Calculated properties

Crystal & Space group & System & Functional & Remark & Calculated band gap E$_g$ [eV] & experiment \\
\hline
Rb-K-Zn-Sn compound RbKZnSn & P2$_1$/m, no. 11 & +3.6% biaxial strain in the (001) plane & HSE06 hybrid DFT & doubtful: the k-points may have missed a band edge, or a crossing of bands & 0.75 & - \\
barium aluminate (BaAl$_2$O$_4$) & P6$_3$22, no. 182 & +0.75% uniaxial strain along [1-100] & B3LYP+SOC & - & 5.87 & BaAl2O4 (P63): optical gap 6.5 eV (roughly, at 10 K, by ultraviolet excitation spectroscopy, on a powder) \\
F$_2$LiMn$_3$S$_4$ & P$\bar{3}$m1, no. 164 & +2% uniaxial strain along [11-20] & HSE06 hybrid DFT & - & 0.00 & - \\
calcium aluminum telluride (CaAl$_2$Te$_4$) & I422, no. 97 & - & B1WC & - & 2.20 & - \\